Simulation summary

formula	symmetry	case	functional	remark	result	lab value
hexagonal yttrium orthoaluminate	-	-	PET-OMat, on slabs that it relaxed and DFT didn't	-	weighted surface energy of the Wulff shape (slabs relaxed by MLIP only) 0.93 J/m2; percentage of total facet area on the dominant form of the equilibrium habit, from slabs relaxed by a machine-learned force field (MLFF) alone 60 %; equilibrium morphology flatness (slabs optimized with a machine-learning force field alone) 1; equilibrium crystal shape (ECS) elongation from MLIP-only slab relaxations 2.43; sphericity of the equilibrium crystal shape (MLIP-only slab relaxation) 0.84	-
tetragonal La<sub>2</sub>O<sub>4</sub>Zn	I4/mmm	-	DFT-r2SCAN	-	density 6.60 g/cm3; energy relative to competing phases 68 meV per atom; crystal binding energy relative to isolated atoms 5.98 eV per atom	-
monoclinic Ba<sub>2</sub>Se<sub>4</sub>Si	P2<sub>1</sub>/m	-	DFT-r2SCAN	-	density 4.76 g/cm3; energy relative to competing phases -81 meV per atom; crystal binding energy relative to isolated atoms 4.40 eV per atom	density = 4.9 g/cm³ (monoclinic, calculated from X-ray cell)
orthorhombic PtY<sub>2</sub>	Pnma	-	DFT-r2SCAN	-	volume per atom 25 Å3/atom	-
tetragonal La<sub>2</sub>MgSb<sub>2</sub>Sc	P-4m2	-	r2SCAN+rVV10	-	ΔH<sub>f</sub> -0.9 eV per atom	-
four-coordinate vacancy in polar HfO<sub>2</sub> at a relative chemical potential Δμ(O) of −3 eV	-	-	VASP (HSE06 single points, Freysoldt)	-	thermal trap depth of the first electron 2.56 eV; relaxation energy E<sub>rel</sub> of the first electron 1.39 eV; optical trap depth of the first electron 3.96 eV; binding energy E<sub>bind</sub> 0.000 eV	-
monoclinic AgBr<sub>6</sub>K<sub>2</sub>Y	P2<sub>1</sub>/c	element: Ag, temperature: 600, vacancies: 0	PET-MAD, by classical dynamics	an upper limit	log10 of the Ag tracer diffusivity D* (or its upper limit) from 600 K MD simulations of the pristine crystal with a universal ML force field -7.68 cm²/s; decimal logarithm of the perfect-crystal silver-ion conductivity at 600 K (universal-potential molecular dynamics, estimate or upper limit) -3.73 S/cm	-
tetragonal PPbPt<sub>5</sub>	P4/mmm	-	DFT-r2SCAN	-	ΔH<sub>f</sub> -0.3 eV per atom	-
1×10¹³ cm⁻³ Si-doped GaAs with −0.31% lattice strain	-	-	effective-mass theory with HSE06 parameters and dopant level, in ionisation statistics	-	freezeout temperature 33.9 K	-
L12 ScPd3	Pm-3m	-	DFT-r2SCAN	-	density 9.63 g/cm3; energy relative to competing phases -56 meV per atom; crystal binding energy relative to isolated atoms 4.94 eV per atom; Fermi-level density of states 0.62 per eV per atom	-
CaPd3	P-4m2	-	DFT-r2SCAN	-	ΔH<sub>f</sub> -0.6 eV per atom	-
fluorite-type lutetium dihydride	-	without spin polarization	DFT-r2SCAN	-	density 9.45 g/cm3; crystal binding energy relative to isolated atoms 3.76 eV per atom; Fermi-level density of states 0.182 per eV per atom	LuH2 (fluorite, Fm-3m): density = 9.22 g/cm³
orthorhombic AlPd<sub>2</sub>Sr<sub>2</sub>	Fdd2	-	DFT-r2SCAN	-	magnetic moment per atom 0.0 Bohr magnetons per atom	-
triclinic K<sub>12</sub>O<sub>17</sub>P<sub>3</sub>V	P1	without spin polarization	DFT-r2SCAN	-	density 2.64 g/cm3; crystal binding energy relative to isolated atoms 4.52 eV per atom	-
tetragonal InPd<sub>7</sub>Po<sub>2</sub>	I4/mmm	-	DFT-r2SCAN	-	ΔH<sub>f</sub> -0.3 eV per atom	-
(110)-oriented cubic Laves phase HfW<sub>2</sub> surface	-	-	DFT-r2SCAN	-	surface energy σ 3.3 J/m2	-
(10-10)-oriented hexagonal Ac<sub>3</sub>Mg<sub>3</sub>Ni<sub>2</sub>Zn surface	P-62m	without spin polarization	DFT-r2SCAN	-	electron work function 2.6 eV	-
ilmenite-type CuO<sub>3</sub>V	R-3	-	r2SCAN+U	-	calculated E<sub>gap</sub> 0.7 eV	-
tetragonal Ba<sub>4</sub>Bi<sub>2</sub>Te	I-42d	-	DFT-HSE06	-	calculated E<sub>gap</sub> 1.4 eV	-
orthorhombic BaMn<sub>2</sub>O<sub>3</sub>	Immm	-	r2SCAN+U	-	largest atomic magnetic moment 4.03 μ_B; saturation magnetization 0.00 T; energy advantage of parallel spin alignment over the best alternative arrangement -79 meV per magnetic atom	ordered moment = 4.7 μB (for Mn, roughly, at 3 K, by neutron diffraction, on a powder)
ZnTe co-doped with 10^18.85 cm⁻³ Li and 10^20.7 cm⁻³ S and grown at 1000 °C with an anion share of 1	-	-	VASP (PBEsol with hybrid band edges)	in holes, at the solubility limit	log10 doping limit (cm⁻³) 19.06	-
cubic perovskite CsMgCl3	Pm-3m	-	r2SCAN+rVV10	-	calculated E<sub>gap</sub> 5.0 eV	CsMgCl3 (P63/mmc): band gap = 8.5 eV
Ti5Sn3C3	R3m	-	DFT-r2SCAN	-	density 6.37 g/cm3; crystal binding energy relative to isolated atoms 5.84 eV per atom; Fermi-level density of states 0.286 per eV per atom	-
Ca3Ag2Si2	Immm	-	a learned potential, on a structure that the potential relaxed and DFT didn't	-	MLIP-relaxed volume (no DFT relaxation) 23.28 Å3/atom; ΔE<sub>f</sub> with both energy and relaxation from an ML potential instead of DFT -0.296 eV per atom; ML-potential decomposition energy (negative if stable, structure relaxed by the potential and not by DFT) 106 meV per atom	-